First-principles data

Task: estimate the PBE+D3(BJ) result for AsTaBr8 (P2/m) (at the lattice parameters of SbTaBr8).
Answer: calculated lowest direct band-gap energy E_dir 0.680 eV

Q: What does MACE-MPA-0 (machine-learned potential) give for Mn3B (manganese boride) (Cmcm)?
A: The mean atomic volume is 10 Å3/atom.

Task: estimate the DFT (PBEsol) result for BiAlPAs (Pmm2) (at 1 GPa).
Answer: a 4.015 angstrom, length of lattice vector b 4.241 angstrom, c-axis length 6.261 angstrom, ρ 5.325 g cm⁻³, average nearest-neighbor distance ⟨dNN⟩ 2.484 angstrom and distance from phosphorus to the closest atom in its first coordination shell 2.357 angstrom

Task: estimate the DFT (PBE) result for ZrTi3O8 (zirconium titanium oxide) (C222).
Answer: mean atomic volume 12 Å3/atom

In experiments on Sc2In (P63/mmc), a = 5.05, c = 6.3 Å (powder).
Q: What does r2SCAN meta-GGA give for the Sc-In compound Sc2In (P6_3/mmc)?
A: The ρ is 4.905 g cm⁻³, the average nearest-neighbor distance ⟨dNN⟩ is 2.990 angstrom, the a is 5.044 angstrom, the c-axis length is 6.292 angstrom and the average nearest-neighbor distance at the 11-coordinate In site is 3.172 angstrom.

Task: estimate the PBEsol+D3(BJ) result for Zn2InAl3O8 (zinc indium aluminum oxide) (Cm) (remark: doubtful).
Answer: orientationally averaged effective hole mass (harmonic average) 2.177 mₑ

Task: estimate the DFT (PBE) result for PrHoNi2P4 (praseodymium holmium nickel phosphide) (Immm).
Answer: mean atomic volume 17 Å3/atom

Task: estimate the optB88-vdW result for K2CuAs (potassium copper arsenide) (Cmcm) (at 3 GPa).
Answer: effective mass of electrons 0.37 mₑ